HSE06 gives the (100) surface of YSc2N3 in Cmcm (5.7 Å film) an ionization potential (IP) of 4.15 eV.
r²SCAN predicts that the (100) KCeSe4 surface in P4/nbm (12.5 Å thin film) has an ionization potential (IP) of 4.03 eV.
r²SCAN predicts that the (110) surface of AuAlS2 in P2/c (12.6 Å film) has an ionization potential (IP) of 6.18 eV.
HSE06 gives the (11-20) HgZn2S2Se surface in P3m1 (7.9 Å thin film) an ionization potential (IP) of 6.41 eV.
r²SCAN predicts that the (10-10) CdZn2S2Se surface in P63mc (3.4 Å thin film) has an ionization potential (IP) of 5.92 eV.
HSE06 predicts that a Se substitutional on I in a sheet of CaTlTeI (1 out of 9) (remark: doubtful) has an ionization potential (IP) of 6.37 eV.
PBEsol predicts that the (001) InSnI3 surface in C2/m (11.6 Å thin film) has an ionization potential (IP) of 5.18 eV.
PBEsol predicts that the (001) ZrTiO4 surface in P21 (5.1 Å thin film) has an ionization potential (IP) of 4.71 eV.
HSE06 predicts that the (010) Fr2Tl3I5 surface in C2/m (5.1 Å thin film) has an ionization potential (IP) of 5.59 eV.
r²SCAN gives the (110) surface of Fe2Nb2O7 in C2/m (10.0 Å film) an ionization potential (IP) of 4.77 eV.
r²SCAN predicts that the (010) BaAs3 surface in P21/c (7.8 Å thin film) has an ionization potential (IP) of 3.87 eV.
WC gives a neutral Te-on-Se antisite defect in a sheet of Te2As2Se (simulation box of 60 atoms) an ionization potential (IP) of 4.80 eV.
LDA predicts that the (001) Y2Sc5N7 surface in C2/m (14.3 Å thin film) has an ionization potential (IP) of 4.24 eV.
v2-sregTM predicts that the (001) surface of MgH2OCl2 in Pnma (5.6 Å film) has an ionization potential (IP) of 6.01 eV.
HISS predicts that a 2D sheet of RaGa2Br6 has an ionization potential (IP) of 7.82 eV.
r2SCAN+rVV10 predicts that a 2D sheet of Sn2S3 in P21/m (number of layers: 2) has an ionization potential (IP) of 5.73 eV. As measured, Sn2S3 (Pnma) has an ionisation energy of 4.66 eV (single crystal, XPS valence band edge and secondary electron cutoff).